At the Boltzmann equation in r2SCAN+rVV10 level, Mg5TeSe4 [I-4m2, tetragonal] shows a share of the lattice thermal conductivity that is tunnelling between modes at 300 K by the Boltzmann equation in r2SCAN of 0.84 %, a ratio of the best direction's lattice thermal conductivity to the worst's at 300 K by the Boltzmann equation in r2SCAN of 1.81, a lattice thermal conductivity in its worst direction at 300 K by the Boltzmann equation in r2SCAN of 7.44 W/(m K), a mean width of the phonons, as a share of their frequency, in r2SCAN with dispersion forces at 300 K of 0.7 % and a mean lattice thermal conductivity at 300 K by the Boltzmann equation in r2SCAN of 11.47 W/(m K).
At the Boltzmann equation in r2SCAN level, Ca2ZnTe2S [Cmc21] shows a share of the lattice thermal conductivity that is tunnelling between modes at 300 K by the Boltzmann equation in r2SCAN of 4.59 %, a ratio of the lattice thermal conductivity in r2SCAN at 300 K in the best direction to that in the worst of 1.73 and a mean width of the phonons, as a share of their frequency, in r2SCAN at 300 K of 2.4 %.
According to Boltzmann equation in r2SCAN, cubic aluminium phosphide has a share of the lattice thermal conductivity that is tunnelling between modes at 300 K by the Boltzmann equation in r2SCAN of 0.00 %, a ratio of the best direction's lattice thermal conductivity to the worst's at 300 K by the Boltzmann equation in r2SCAN of 1.00, a lattice thermal conductivity in its worst direction at 300 K by the Boltzmann equation in r2SCAN of 106.44 W/(m K), a mean width of the phonons, as a share of their frequency, at 300 K by the Boltzmann equation in r2SCAN of 0.30 % and a mean lattice thermal conductivity in r2SCAN at 300 K of 106.44 W/(m K). As measured, it has a thermal conductivity of 92 W/(m K) (cubic).
According to Boltzmann equation in r2SCAN, magnesium orthovanadate [Cmce, orthorhombic] has a share of the lattice thermal conductivity that is tunnelling between modes at 300 K by the Boltzmann equation in r2SCAN of 6.21 %, a ratio of the best direction's lattice thermal conductivity to the worst's at 300 K by the Boltzmann equation in r2SCAN of 1.22, a lattice thermal conductivity in its worst direction at 300 K by the Boltzmann equation in r2SCAN of 8.66 W/(m K), a mean width of the phonons, as a share of their frequency, in r2SCAN at 300 K of 1.4 % and a mean lattice thermal conductivity in r2SCAN at 300 K of 9.52 W/(m K).
According to Boltzmann equation in r2SCAN+rVV10, ZrSeS2 [P21/m, monoclinic] has a share of the lattice thermal conductivity that is tunnelling between modes at 300 K by the Boltzmann equation in r2SCAN of 0.79 %, a ratio of the best direction's lattice thermal conductivity to the worst's at 300 K by the Boltzmann equation in r2SCAN of 13.95, a lattice thermal conductivity in its worst direction at 300 K by the Boltzmann equation in r2SCAN of 1.63 W/(m K), a mean width of the phonons, as a share of their frequency, at 300 K by the Boltzmann equation in r2SCAN of 0.98 % and a mean lattice thermal conductivity in r2SCAN with dispersion forces at 300 K of 11.3 W/(m K).
According to Boltzmann equation in r2SCAN, beryllia [P42/mnm, tetragonal] has a share of the lattice thermal conductivity that is tunnelling between modes at 300 K by the Boltzmann equation in r2SCAN of 0.16 %, a ratio of the best direction's lattice thermal conductivity to the worst's at 300 K by the Boltzmann equation in r2SCAN of 1.84, a lattice thermal conductivity in its worst direction at 300 K by the Boltzmann equation in r2SCAN of 160.80 W/(m K), a mean width of the phonons, as a share of their frequency, in r2SCAN at 300 K of 0.3 % and a mean lattice thermal conductivity at 300 K by the Boltzmann equation in r2SCAN of 206.08 W/(m K). Measurements on BeO (P63mc) find a thermal conductivity of 2.5 W/(cm K) (approximate).
According to Boltzmann equation in r2SCAN, GeSiO4 [I-4, tetragonal] has a share of the lattice thermal conductivity that is tunnelling between modes at 300 K by the Boltzmann equation in r2SCAN of 1.83 %, a ratio of the best direction's lattice thermal conductivity to the worst's at 300 K by the Boltzmann equation in r2SCAN of 1.47, a lattice thermal conductivity in its worst direction at 300 K by the Boltzmann equation in r2SCAN of 8.99 W/(m K), a mean width of the phonons, as a share of their frequency, in r2SCAN at 300 K of 1.7 % and a mean lattice thermal conductivity at 300 K by the Boltzmann equation in r2SCAN of 11.78 W/(m K).
At the Boltzmann equation in r2SCAN+D4 level, TiS3 [P21/m] shows a share of the lattice thermal conductivity that is tunnelling between modes at 300 K by the Boltzmann equation in r2SCAN of 2.14 %, a mean lattice thermal conductivity at 300 K by the Boltzmann equation in r2SCAN of 8.57 W/(m K), a mean width of the phonons, as a share of their frequency, in r2SCAN with dispersion forces at 300 K of 2.5 %, a lattice thermal conductivity in its worst direction at 300 K by the Boltzmann equation in r2SCAN of 1.49 W/(m K) and a ratio of the lattice thermal conductivity in r2SCAN with dispersion forces at 300 K in the best direction to that in the worst of 11.1. In experiments on it, the thermal conductivity is 3.7 W/(m K) (polycrystal, 95% dense, 325 K, laser flash diffusivity).
At the Boltzmann equation in r2SCAN+rVV10 level, BiSbTeSe2 [R3m, rhombohedral] shows a share of the lattice thermal conductivity that is tunnelling between modes at 300 K by the Boltzmann equation in r2SCAN of 9.24 %, a ratio of the best direction's lattice thermal conductivity to the worst's at 300 K by the Boltzmann equation in r2SCAN of 2.96, a lattice thermal conductivity in its worst direction at 300 K by the Boltzmann equation in r2SCAN of 0.73 W/(m K), a mean width of the phonons, as a share of their frequency, at 300 K by the Boltzmann equation in r2SCAN of 3.59 % and a mean lattice thermal conductivity at 300 K by the Boltzmann equation in r2SCAN of 1.68 W/(m K).
At the Boltzmann equation in r2SCAN level, BaZn(CO3)F2 [P63/m, hexagonal] shows a share of the lattice thermal conductivity that is tunnelling between modes at 300 K by the Boltzmann equation in r2SCAN of 15.22 %, a ratio of the best direction's lattice thermal conductivity to the worst's at 300 K by the Boltzmann equation in r2SCAN of 1.08, a lattice thermal conductivity in its worst direction at 300 K by the Boltzmann equation in r2SCAN of 1.83 W/(m K), a mean width of the phonons, as a share of their frequency, at 300 K by the Boltzmann equation in r2SCAN of 4.24 % and a mean lattice thermal conductivity at 300 K by the Boltzmann equation in r2SCAN of 1.88 W/(m K).
According to Boltzmann equation in r2SCAN, marcasite-type ruthenium diarsenide has a share of the lattice thermal conductivity that is tunnelling between modes at 300 K by the Boltzmann equation in r2SCAN of 0.25 %, a ratio of the best direction's lattice thermal conductivity to the worst's at 300 K by the Boltzmann equation in r2SCAN of 1.10, a lattice thermal conductivity in its worst direction at 300 K by the Boltzmann equation in r2SCAN of 33.49 W/(m K), a mean width of the phonons, as a share of their frequency, at 300 K by the Boltzmann equation in r2SCAN of 0.26 % and a mean lattice thermal conductivity in r2SCAN at 300 K of 34.6 W/(m K). In experiments on it, the thermal conductivity is 16 W/(m K) (polycrystal, 295 K, laser flash).
At the Boltzmann equation in r2SCAN+rVV10 level, NdCdAsO [P4/nmm, tetragonal] shows a share of the lattice thermal conductivity that is tunnelling between modes at 300 K by the Boltzmann equation in r2SCAN of 2.88 %, a ratio of the best direction's lattice thermal conductivity to the worst's at 300 K by the Boltzmann equation in r2SCAN of 2.02, a lattice thermal conductivity in its worst direction at 300 K by the Boltzmann equation in r2SCAN of 2.38 W/(m K), a mean width of the phonons, as a share of their frequency, at 300 K by the Boltzmann equation in r2SCAN of 2.25 % and a mean lattice thermal conductivity in r2SCAN with dispersion forces at 300 K of 4 W/(m K).
According to Boltzmann equation in r2SCAN+rVV10, Li2SrGeTe4 [I-42m, tetragonal] has a share of the lattice thermal conductivity that is tunnelling between modes at 300 K by the Boltzmann equation in r2SCAN of 6.79 %, a ratio of the best direction's lattice thermal conductivity to the worst's at 300 K by the Boltzmann equation in r2SCAN of 1.23, a lattice thermal conductivity in its worst direction at 300 K by the Boltzmann equation in r2SCAN of 1.12 W/(m K), a mean width of the phonons, as a share of their frequency, at 300 K by the Boltzmann equation in r2SCAN of 2.78 % and a mean lattice thermal conductivity at 300 K by the Boltzmann equation in r2SCAN of 1.30 W/(m K).
At the Boltzmann equation in r2SCAN level, TiSn2O6 [P42/mnm, tetragonal] shows a share of the lattice thermal conductivity that is tunnelling between modes at 300 K by the Boltzmann equation in r2SCAN of 2.84 %, a ratio of the best direction's lattice thermal conductivity to the worst's at 300 K by the Boltzmann equation in r2SCAN of 1.19, a lattice thermal conductivity in r2SCAN at 300 K in the worst direction of 17.6 W/(m K), a mean width of the phonons, as a share of their frequency, at 300 K by the Boltzmann equation in r2SCAN of 1.43 % and a mean lattice thermal conductivity at 300 K by the Boltzmann equation in r2SCAN of 18.79 W/(m K).
According to Boltzmann equation in r2SCAN, Zn3WN4 [Pmn21] has a share of the lattice thermal conductivity that is tunnelling between modes at 300 K by the Boltzmann equation in r2SCAN of 0.00 %, a ratio of the best direction's lattice thermal conductivity to the worst's at 300 K by the Boltzmann equation in r2SCAN of 1.25, a lattice thermal conductivity in its worst direction at 300 K by the Boltzmann equation in r2SCAN of 33.03 W/(m K), a mean width of the phonons, as a share of their frequency, at 300 K by the Boltzmann equation in r2SCAN of 0.60 %, a mean lattice thermal conductivity at 300 K by the Boltzmann equation in r2SCAN of 37.03 W/(m K) and a mean lattice thermal conductivity in r2SCAN at 300 K in grains of 20 nm of 6.4 W/(m K).
According to Boltzmann equation in r2SCAN+rVV10, SiTe [Cmc21] has a share of the lattice thermal conductivity that is tunnelling between modes at 300 K by the Boltzmann equation in r2SCAN of 0.00 %, a ratio of the lattice thermal conductivity in r2SCAN with dispersion forces at 300 K in the best direction to that in the worst of 8.8, a lattice thermal conductivity in its worst direction at 300 K by the Boltzmann equation in r2SCAN of 1.58 W/(m K), a mean width of the phonons, as a share of their frequency, in r2SCAN with dispersion forces at 300 K of 0.8 % and a mean lattice thermal conductivity at 300 K by the Boltzmann equation in r2SCAN of 9.54 W/(m K).
At the Boltzmann equation in r2SCAN level, YSbO4 [P-1, triclinic] shows a share of the lattice thermal conductivity that is tunnelling between modes at 300 K by the Boltzmann equation in r2SCAN of 7.72 %, a ratio of the best direction's lattice thermal conductivity to the worst's at 300 K by the Boltzmann equation in r2SCAN of 1.49, a lattice thermal conductivity in r2SCAN at 300 K in the worst direction of 4.34 W/(m K), a mean width of the phonons, as a share of their frequency, at 300 K by the Boltzmann equation in r2SCAN of 1.49 % and a mean lattice thermal conductivity at 300 K by the Boltzmann equation in r2SCAN of 5.61 W/(m K).
At the Boltzmann equation in r2SCAN level, pyrite-type zinc diselenide [Pa-3, cubic] shows a share of the lattice thermal conductivity that is tunnelling between modes at 300 K by the Boltzmann equation in r2SCAN of 21.40 %, a ratio of the best direction's lattice thermal conductivity to the worst's at 300 K by the Boltzmann equation in r2SCAN of 1.00, a lattice thermal conductivity in its worst direction at 300 K by the Boltzmann equation in r2SCAN of 1.43 W/(m K), a mean width of the phonons, as a share of their frequency, at 300 K by the Boltzmann equation in r2SCAN of 5.68 %, a mean lattice thermal conductivity at 300 K by the Boltzmann equation in r2SCAN of 1.43 W/(m K) and a mean lattice thermal conductivity in r2SCAN at 300 K in grains of 20 nm of 0.901 W/(m K).
According to Boltzmann equation in r2SCAN+rVV10, Ga4SnSb2Te [I-42m, tetragonal] has a share of the lattice thermal conductivity that is tunnelling between modes at 300 K by the Boltzmann equation in r2SCAN of 1.00 %, a ratio of the best direction's lattice thermal conductivity to the worst's at 300 K by the Boltzmann equation in r2SCAN of 1.11, a lattice thermal conductivity in its worst direction at 300 K by the Boltzmann equation in r2SCAN of 13.39 W/(m K), a mean width of the phonons, as a share of their frequency, at 300 K by the Boltzmann equation in r2SCAN of 0.70 % and a mean lattice thermal conductivity in r2SCAN with dispersion forces at 300 K of 14.4 W/(m K).
At the Boltzmann equation in r2SCAN+rVV10 level, Cu2ZnGeTeS3 [Cm, monoclinic] shows a share of the lattice thermal conductivity that is tunnelling between modes at 300 K by the Boltzmann equation in r2SCAN of 1.57 %, a ratio of the best direction's lattice thermal conductivity to the worst's at 300 K by the Boltzmann equation in r2SCAN of 1.30, a lattice thermal conductivity in its worst direction at 300 K by the Boltzmann equation in r2SCAN of 6.10 W/(m K), a mean width of the phonons, as a share of their frequency, at 300 K by the Boltzmann equation in r2SCAN of 2.32 % and a mean lattice thermal conductivity at 300 K by the Boltzmann equation in r2SCAN of 6.85 W/(m K).
At the Boltzmann equation in r2SCAN+rVV10 level, Mg2Ga2Se5 [P-3m1, trigonal] shows a share of the lattice thermal conductivity that is tunnelling between modes at 300 K by the Boltzmann equation in r2SCAN of 2.24 %, a ratio of the lattice thermal conductivity in r2SCAN with dispersion forces at 300 K in the best direction to that in the worst of 7.5, a lattice thermal conductivity in its worst direction at 300 K by the Boltzmann equation in r2SCAN of 1.00 W/(m K), a mean width of the phonons, as a share of their frequency, in r2SCAN with dispersion forces at 300 K of 2.1 % and a mean lattice thermal conductivity at 300 K by the Boltzmann equation in r2SCAN of 5.33 W/(m K).
At the Boltzmann equation in r2SCAN+rVV10 level, BeHgSn2As4 [I-42m, tetragonal] shows a share of the lattice thermal conductivity that is tunnelling between modes at 300 K by the Boltzmann equation in r2SCAN of 1.10 %, a ratio of the best direction's lattice thermal conductivity to the worst's at 300 K by the Boltzmann equation in r2SCAN of 1.43, a lattice thermal conductivity in its worst direction at 300 K by the Boltzmann equation in r2SCAN of 4.68 W/(m K), a mean width of the phonons, as a share of their frequency, at 300 K by the Boltzmann equation in r2SCAN of 1.07 % and a mean lattice thermal conductivity in r2SCAN with dispersion forces at 300 K of 6 W/(m K).
At the Boltzmann equation in r2SCAN level, CdGa4Sb4Se [R3m, rhombohedral] shows a share of the lattice thermal conductivity that is tunnelling between modes at 300 K by the Boltzmann equation in r2SCAN of 1.00 %, a ratio of the best direction's lattice thermal conductivity to the worst's at 300 K by the Boltzmann equation in r2SCAN of 1.67, a lattice thermal conductivity in its worst direction at 300 K by the Boltzmann equation in r2SCAN of 7.71 W/(m K), a mean width of the phonons, as a share of their frequency, at 300 K by the Boltzmann equation in r2SCAN of 0.90 % and a mean lattice thermal conductivity in r2SCAN at 300 K of 11.14 W/(m K).
According to Boltzmann equation in r2SCAN+rVV10, TlYP2Se6 [P21] has a share of the lattice thermal conductivity that is tunnelling between modes at 300 K by the Boltzmann equation in r2SCAN of 14.73 %, a ratio of the best direction's lattice thermal conductivity to the worst's at 300 K by the Boltzmann equation in r2SCAN of 1.79, a lattice thermal conductivity in its worst direction at 300 K by the Boltzmann equation in r2SCAN of 0.48 W/(m K), a mean width of the phonons, as a share of their frequency, at 300 K by the Boltzmann equation in r2SCAN of 2.24 % and a mean lattice thermal conductivity at 300 K by the Boltzmann equation in r2SCAN of 0.72 W/(m K).
According to Boltzmann equation in r2SCAN, HfTi3O8 [P-1] has a share of the lattice thermal conductivity that is tunnelling between modes at 300 K by the Boltzmann equation in r2SCAN of 23.00 %, a ratio of the best direction's lattice thermal conductivity to the worst's at 300 K by the Boltzmann equation in r2SCAN of 1.22, a lattice thermal conductivity in its worst direction at 300 K by the Boltzmann equation in r2SCAN of 3.38 W/(m K), a mean width of the phonons, as a share of their frequency, at 300 K by the Boltzmann equation in r2SCAN of 3.10 % and a mean lattice thermal conductivity in r2SCAN at 300 K of 3.84 W/(m K).
At the Boltzmann equation in r2SCAN+rVV10 level, Hg2BeTe3 [Cmc21, orthorhombic] shows a share of the lattice thermal conductivity that is tunnelling between modes at 300 K by the Boltzmann equation in r2SCAN of 12.00 %, a ratio of the best direction's lattice thermal conductivity to the worst's at 300 K by the Boltzmann equation in r2SCAN of 1.23, a lattice thermal conductivity in its worst direction at 300 K by the Boltzmann equation in r2SCAN of 0.64 W/(m K), a mean width of the phonons, as a share of their frequency, at 300 K by the Boltzmann equation in r2SCAN of 4.60 % and a mean lattice thermal conductivity in r2SCAN with dispersion forces at 300 K of 0.70 W/(m K).
At the Boltzmann equation in r2SCAN level, MgZn3Se4 [I-42m, tetragonal] shows a share of the lattice thermal conductivity that is tunnelling between modes at 300 K by the Boltzmann equation in r2SCAN of 1.00 %, a ratio of the best direction's lattice thermal conductivity to the worst's at 300 K by the Boltzmann equation in r2SCAN of 1.00, a lattice thermal conductivity in its worst direction at 300 K by the Boltzmann equation in r2SCAN of 12.88 W/(m K), a mean width of the phonons, as a share of their frequency, at 300 K by the Boltzmann equation in r2SCAN of 0.90 % and a mean lattice thermal conductivity in r2SCAN at 300 K of 12.9 W/(m K).
According to Boltzmann equation in r2SCAN, LiCrGeO4 [Imma] has a share of the lattice thermal conductivity that is tunnelling between modes at 300 K by the Boltzmann equation in r2SCAN of 1.00 % and a mean width of the phonons, as a share of their frequency, at 300 K by the Boltzmann equation in r2SCAN of 0.80 %.
At the Boltzmann equation in r2SCAN+rVV10 level, AgIn3Sb2Te2 [P-4m2, tetragonal] shows a share of the lattice thermal conductivity that is tunnelling between modes at 300 K by the Boltzmann equation in r2SCAN of 2.98 % and a mean width of the phonons, as a share of their frequency, at 300 K by the Boltzmann equation in r2SCAN of 2.71 %.
At the Boltzmann equation in r2SCAN level, LaCoN3 [C2/m, monoclinic] shows a share of the lattice thermal conductivity that is tunnelling between modes at 300 K by the Boltzmann equation in r2SCAN of 6.47 %, a ratio of the best direction's lattice thermal conductivity to the worst's at 300 K by the Boltzmann equation in r2SCAN of 1.75, a lattice thermal conductivity in its worst direction at 300 K by the Boltzmann equation in r2SCAN of 2.29 W/(m K), a mean width of the phonons, as a share of their frequency, at 300 K by the Boltzmann equation in r2SCAN of 3.40 % and a mean lattice thermal conductivity in r2SCAN at 300 K of 2.9 W/(m K).
At the Boltzmann equation in r2SCAN level, Zr3WN6 [Cmc21] shows a share of the lattice thermal conductivity that is tunnelling between modes at 300 K by the Boltzmann equation in r2SCAN of 6.39 %, a ratio of the best direction's lattice thermal conductivity to the worst's at 300 K by the Boltzmann equation in r2SCAN of 1.67, a lattice thermal conductivity in r2SCAN at 300 K in the worst direction of 4.63 W/(m K), a mean width of the phonons, as a share of their frequency, at 300 K by the Boltzmann equation in r2SCAN of 1.68 % and a mean lattice thermal conductivity at 300 K by the Boltzmann equation in r2SCAN of 6.48 W/(m K).
According to Boltzmann equation in r2SCAN, InAl3N4 [Cm] has a share of the lattice thermal conductivity that is tunnelling between modes at 300 K by the Boltzmann equation in r2SCAN of 0.10 %, a ratio of the best direction's lattice thermal conductivity to the worst's at 300 K by the Boltzmann equation in r2SCAN of 1.58, a lattice thermal conductivity in its worst direction at 300 K by the Boltzmann equation in r2SCAN of 69.19 W/(m K), a mean width of the phonons, as a share of their frequency, at 300 K by the Boltzmann equation in r2SCAN of 0.30 % and a mean lattice thermal conductivity in r2SCAN at 300 K of 85.3 W/(m K).